According to MACE-MPA-0 (machine-learned potential), Rh3AgCu2Al2 in Pmmm, No. 47 has a Hill shear modulus of 67.27 GPa, an E_Hill of 178.0 GPa, a ν_VRH of 0.323, a longitudinal sound velocity vl (polycrystalline) of 5.349 km/s, a polycrystalline transverse sound velocity of 2.735 km/s and a θD^el of 380.4 K.
According to HISS, Au2CuIn4 in R-3m has a volume of 21.9 A^3/atom.
According to SCAN+rVV10, MnTe2 in Fd-3m has a volume of 26.9 A^3/atom. Experimentally, MnTe2 (Pa-3) has a volume of 27.89 Å³/atom (diffraction).
According to GGA-PBEsol, MnFe15 in Pm-3m, No. 221 has a lattice parameter along the a axis of 5.598 Å, a mass density of 8.451 g/cm3 and a mean nearest-neighbour (NN) spacing of 2.418 Å.
According to GGA-PBEsol, V5Al in C2/m, No. 12 (remark: without LO-TO splitting) has a maximum zone-center phonon frequency (no LO-TO splitting) of 356 cm-1.
At the PET-OMat-S (machine-learned potential) level, Cd3SnPbSe5 in R3m, No. 160 (remark: without LO-TO splitting) shows a maximum zone-center phonon frequency (no LO-TO splitting) of 154 cm-1.
At the HSE06 level, CsNa2Au3Sb2 in R-3m, No. 166 shows a formation energy per atom of -0.45 eV/atom.
At the HSE12s level, Sr4ZnCdPb4O2S12 in P-4, No. 81 (remark: doubtful) shows an orientationally averaged effective hole mass (harmonic average) of 0.542 m_e.
According to mBEEF, Cs2KGaF6 in Fm-3m, No. 225 (uniaxial strain ε = +1% along [001]) has a calculated band-gap energy of 7.33 eV.
At the GGA-PBEsol level, Fr3YLu2S6 in C2/m, No. 12 (under 2 GPa pressure) shows an orientationally averaged effective hole mass (harmonic average) of 0.500 m_e.
According to PET-OMat-S (machine-learned potential), TaW4 in I4/m, No. 87 has a bulk elastic modulus of 274 GPa.
According to r²SCAN, In3AlN2As2 in Cm, No. 8 has a density of electronic states g(E) within roughly 0.2 eV on either side of the Fermi level of 0.039 states/eV per atom.
At the GGA-PBEsol level, LaLuAl2O6 in Imm2 shows a formation energy per atom of -3.40 eV/atom.
According to MS2, BaSc4Ga5 in P4/mmm (remark: doubtful) has a density of electronic states g(E) within roughly 0.2 eV on either side of the Fermi level of 0.527 states/eV per atom.
According to LDA, RbYO2 in R-3m, No. 166 ([11-20]–[1-100] shear strain: +3.38%) has a calculated band-gap energy of 3.27 eV.
At the r²SCAN level, Ti3Nb2Ru3 in Cmmm (+4.5% shear strain between [010] and [100]) shows a density of electronic states g(E) within roughly 0.2 eV on either side of the Fermi level of 0.705 states/eV per atom, a strain energy of 6.594 meV atom⁻¹ and a shear stress σs of 3.062 GPa.
At the mBEEF level, TiNiFe2Ir2Al2 in P-4m2 (remark: not the ground state) shows a density of electronic states g(E) within roughly 0.2 eV on either side of the Fermi level of 0.774 states/eV per atom, a near-EF spin polarization of -55.80 % and a largest atomic spin magnetic moment of 2.215 Bohr magnetons.
At the SevenNet-l3i5 (machine-learned potential) level, YRu in Pm-3m, No. 221 shows a volume of 19.9 A^3/atom.
According to r²SCAN, Ca2MgHgBi4 in I-4m2, No. 119 has a mass density of 8.039 g/cm3, a mean nearest-neighbour (NN) spacing of 3.175 Å, a lattice parameter along the a axis of 4.554 Å, a c lattice constant of 22.73 Å and a mean radius of the first coordination shell around the bismuth site of 3.229 Å.
At the TM level, NiIr2Si2 in P-3m1, No. 164 shows a density of electronic states g(E) within roughly 0.2 eV on either side of the Fermi level of 0.549 states/eV per atom.
At the DSH level, C7H3ClN2O2 in P-1, No. 2 (under 6 GPa pressure) shows a calculated Eg (direct) of 4.431 eV.
According to r2SCAN+SOC, CrFe3Te4 in P-43m, No. 215 has a density of electronic states g(E) within roughly 0.2 eV on either side of the Fermi level of 0.442 states/eV per atom, a largest atomic spin magnetic moment of 2.586 Bohr magnetons and a largest single-atom μ_orb (magnitude) of 0.100 Bohr magnetons.
At the r²SCAN level, strontium nitride iodide in R-3m, No. 166 (remark: doubtful) shows an orientationally averaged effective hole mass (harmonic average) of 3.187 m_e.
At the r²SCAN level, Ag5F4I in I4/m, No. 87 (at the lattice parameters of Ag5F4Br) shows an energy at which optical absorption first reaches 10 per micrometre of 2.817 eV, a reflectance (589 nm) of 18.55 %, a n(589 nm) of 2.509, an imaginary refractive index (589 nm) of 0.087, a n(193 nm) of 1.600 and an imaginary refractive index (193 nm) of 0.917.